First-principles data

Crystal	Symmetry	System	Functional	Remark	Result	expt.
rhombohedral NdBa2SbO6	R-3	-	DFT (PBEsol)	-	lattice parameter a 6.054 Å; c lattice constant 14.69 Å; theoretical density 6.802 g/cc; mean nearest-neighbour distance 2.191 Å; minimum distance from Ba to its nearest neighbors 2.788 Å; longest Ba bond length in the first coordination shell 3.274 Å	-
tetragonal Al2LuYO6	I-42m	-	HSE06@PBE	-	calculated band gap 5.7 eV	-
tetragonal ordered Hf0.5Zr0.5GeO4	I-4	under biaxial strain of -0.8% in the (001) plane	DFT (PBE)	-	calculated band gap 3.9 eV	-
cubic SnTiBa2O6	Fm-3m	-	DFT-LDA	-	static dielectric constant 27	-
rock salt magnesium monosulfide	-	-	DFT (PBE)	without LO-TO splitting	ω_max(Γ) 224 1/cm	highest zone-centre phonon = 240 cm⁻¹ (infrared spectroscopy)
trigonal ordered WS1.5Se0.5	P3m1	-	DFT-LDA	-	calculated band gap 0.7 eV	-
monoclinic ordered Sn0.125Si0.875	Pm	-	DFT (PBE)	-	calculated band gap 0.2 eV	-
chalcopyrite lithium indium ditelluride	-	-	PBE+D3(BJ)	-	me* 0.17 m0	-
rhombohedral ordered In0.5Ga1.5O3	R-3	R-3-ordered, unlike-pair fraction 12%	DFT (PBE)	doubtful: it includes the strain energy of another functional's geometry	energy relative to the ordered R3 structure 2.264 meV per atom	-
tungsten(IV) sulfide (WS2)	-	atomically thin sheet, +1% in-plane biaxial strain	HSE06 hybrid DFT	-	ionization potential (IP) 6.2 eV	-
ordered MoS0.5Se1.5	-	atomically thin sheet	DFT (PBEsol)	-	me* 0.60 m0	-
tetragonal tantalum monoarsenide (TaAs)	I41md	under biaxial strain of +1% in the (001) plane	DFT (PBE)	-	lowest zone-center optical phonon frequency (negative if imaginary) 115.0 1/cm	-
tetragonal Ba2S3	I41md	under uniaxial strain of +4.5% in the [001] direction	DFT (PBEsol)	-	average Poisson strain -1.721 %	-
KLiTe2	P63/mmc	-	AM05	-	average volume per atom 35 Å³/atom	-
monoclinic ordered Hf0.5Ti0.5NbO4	Pm	under uniaxial strain of -1.2% in the [100] direction	r2SCAN meta-GGA	-	longest Ti bond length in the first coordination shell 2.022 Å; average Poisson strain 0.473 %	-
hexagonal VLaGe3	P63/mmc	-	DFT (PBEsol)	-	DOS within ~0.2 eV of EF 0.493 states/eV per atom	-
NbNiSi	P4/nmm	-	DFT (PBE)	-	theoretical density 6.421 g/cc; mean nearest-neighbour distance 2.440 Å	-
marcasite-type RuP2	Pnnm	-1.5% biaxial strain in the (100) plane	CHGNet 0.3.0 (machine-learned potential)	-	average volume per atom 15 Å³/atom	unstrained RuP2 (Pnnm): volume = 14.42 Å³/atom (diffraction)
hexagonal SnGa2	P63/mmc	-	revTPSS	-	average volume per atom 21 Å³/atom	-
trigonal ordered Ge0.875Si0.125	P3m1	under uniaxial strain of -1.5% in the [11-20] direction	Tersoff (force field)	without LO-TO splitting	ω_max(Γ) 431 1/cm	-
Fe4PtNi5	P2/m	-3% biaxial strain in the (100) plane	DFT (PBE)	-	DOS within ~0.2 eV of EF 0.795 states/eV per atom; electron spin polarization in an energy window around EF -44.18 %; max. atomic spin moment ms 2.659 Bohr magnetons	-
trigonal ordered In0.5Ga0.5N	P3m1	under uniaxial strain of -1% in the [11-20] direction	DFT (PBEsol)	-	calculated band gap 0.3 eV	In0.5Ga0.5N (alloy, wurtzite, P63mc): band gap = 1.75 eV (film, 295 K, optical absorption)
Ba3Ag2	R-3	+1% uniaxial strain along [11-20]	PW91	-	calculated band gap 0.0 eV	-
orthorhombic TiSO5	Pnma	+3% shear, axes [100] and [001]	DFT (PBE)	-	E_strain 1.177 meV per atom; shear stress τ 0.960 GPa	-
orthorhombic SnZnTa2	Pmmm	(001) in-plane biaxial strain of +1.6%, no out-of-plane cell relaxation	PET-OMAD-S (machine-learned potential)	without LO-TO splitting	ω_max(Γ) 190 1/cm	-
monoclinic GeSi2O6	C2	under uniaxial strain of +1.6% in the [001] direction	DFT (PBEsol)	-	calculated minimum direct band gap 4.648 eV	-
orthorhombic PtZrSi4	Amm2	-	DFT (PBEsol)	-	formation energy -0.4 eV atom⁻¹	-
anatase (titanium(IV) oxide)	-	-	DFT (PBEsol)	without LO-TO splitting	ω_max(Γ) 628 1/cm	highest zone-centre phonon = 639 cm⁻¹ (anatase, powder, Raman)
tetragonal ordered Ba0.5Sr0.5HfO3	P4/mmm	P4/mmm-ordered, unlike-pair fraction 33%	DFT-LDA	-	average volume per atom 14 Å³/atom	-
ScCrH2	Pmmm	-1% uniaxial strain along [001]	DFT (PBEsol)	-	average volume per atom 10 Å³/atom	-
Co2AgCu2	R-3m	-	EAM (force field)	without LO-TO splitting	ω_max(Γ) 289 1/cm	-
orthorhombic TiSiTe2	Pmm2	under 1.5 GPa pressure	rev-vdW-DF2	-	lattice parameter a 3.705 Å; b 3.740 Å; c lattice constant 6.927 Å; theoretical density 5.729 g/cc; mean nearest-neighbour distance 2.700 Å; minimum distance from Te to its nearest neighbors 2.692 Å	-